Compound & Space group & System & Functional & Remark & Result & lab value \\
\hline
ZnMoNb$_2$ & P4/mmm & uniaxial strain ε = -2.25% along [110] & BEEF-vdW & - & density of states within about 0.2 eV of the Fermi energy 0.503 states/eV per atom; strain energy per atom 5.436 meV per atom; uniaxial tensile stress (negative in compression) -4.612 GPa & - \\
Cu$_2$Ag & I4/mcm & - & DFT-HSE06 & doubtful: it includes the strain energy of another functional's geometry & formation energy 0.36 eV per atom & - \\
TiHf$_2$Se$_6$ & C2/m & - & r²SCAN+D3(BJ) & - & formation energy -1.45 eV per atom & - \\
D022 niobium trialuminide & - & uniaxial strain ε = -1% along [100] & DFT-r2SCAN & without LO-TO splitting & highest-frequency Γ mode without LO–TO splitting 371 cm-1 & - \\
AlMgPt$_6$ & Fm$\bar{3}$m & - & DFT-PBEsol & - & density of states within about 0.4 eV of the Fermi energy 0.646 states/eV per atom; arithmetic mean of the Voigt and Reuss shear moduli 101.3 GPa; VRH Young's modulus 265.6 GPa; frequency of the highest optical mode at Γ in the computed cell 294.8 cm-1; energy of mixing ΔE$_{mix}$ (reference states: Pt$_3$Al and Pt$_3$Mg, both in space group I4/mcm) -2.312 meV per atom; Hill-averaged Poisson ratio 0.311 & - \\
Rh$_2$W & Immm & - & DFT-PBEsol & - & Hill-averaged Poisson ratio 0.302; longitudinal acoustic velocity (polycrystalline average) 5.756 km/s; shear sound speed (polycrystalline) 3.065 km/s; Debye temperature (elastic) 421.5 K & - \\
α-SnS & Pnma & -1.5% biaxial strain in the (001) plane & DFT (LDA) & - & calculated minimum direct energy gap 1.066 eV & unstrained SnS (orthorhombic, Pnma): smallest direct gap = 1.3 eV (bulk) \\
Co$_2$GeS$_4$ & I$\bar{4}$2m & - & r²SCAN+rVV10 & - & largest atomic spin magnetic moment 2.210 μ_B & - \\
wurtzite GaAs & P63mc & -1% biaxial strain in the (11-20) plane & MS1 & - & calculated bandgap energy 0.74 eV & unstrained GaAs (phase not stated): band gap = 1.4 eV (n+ layer, rounded value) \\
PdYAs & P$\bar{6}$m2 & - & PET-OMat-S (machine-learned potential) & - & bulk modulus B$_0$ 95 GPa & - \\
stannite-type HgCu$_2$GeS$_4$ & - & - & DFT-HSE06 & - & V/N 20.2 Å³ per atom & volume = 19.84 Å³/atom (diffraction) \\
Al$_2$Pd & Fm$\bar{3}$m & - & DFT-PBEsol & - & V/N 17.0 Å³ per atom & - \\
In2Ga4PAs5 & Pmm2 & - & DFT-HSE06 & without LO-TO splitting & highest-frequency Γ mode without LO–TO splitting 361 cm-1 & - \\
Co$_6$Lu$_2$YCa$_3$ & Cmmm & - & DFT-PBEsol & - & V/N 17.5 Å³ per atom & - \\
Pt$_3$Mo$_2$Mg & P4/mmm & - & optB88-vdW & doubtful: it includes the strain energy of another functional's geometry & formation energy -0.46 eV per atom & - \\
AlCd$_4$Ir$_4$B & C2/m & - & DFT-PBEsol & - & formation energy -0.12 eV per atom & - \\
NiCuO$_2$ & C2/m & +1% biaxial strain in (001), no Poisson relaxation & DFT-PBEsol & - & magnetic moment 0.25 μ_B/atom & - \\
ordered CdS$_{0.25}$Te$_{0.75}$ & P3m1 & - & DFT-PBEsol & - & V/N 31.7 Å³ per atom & - \\
Sc$_2$GeS$_4$ & C2/m & - & DFT-PBEsol & - & bulk modulus B$_0$ 60 GPa & - \\
K2NaBi & P63/mmc & -3% biaxial strain in the (0001) plane & MACE-MPA-0 (machine-learned potential) & without LO-TO splitting & highest-frequency Γ mode without LO–TO splitting 152 cm-1 & - \\
SnCd$_2$Cs$_2$Te$_4$ & C2/m & uniaxial strain ε = -1% along [100] & DFT-PBEsol & - & strain energy per atom 0.425 meV per atom; uniaxial tensile stress (negative in compression) -0.372 GPa & - \\
ordered Ta$_{0.5}$Nb$_{0.5}$Co$_5$ & C2/m & - & DFT-r2SCAN & - & magnetic moment 1.08 μ_B/atom & - \\
titanium monoarsenide & P$\bar{6}$m2 & -3% biaxial strain in (0001), no Poisson relaxation & HSE12s & - & magnetic moment 0.45 μ_B/atom & - \\
AgYCaSe$_3$ & Cmcm & - & DFT-r2SCAN & - & formation energy -1.68 eV per atom & - \\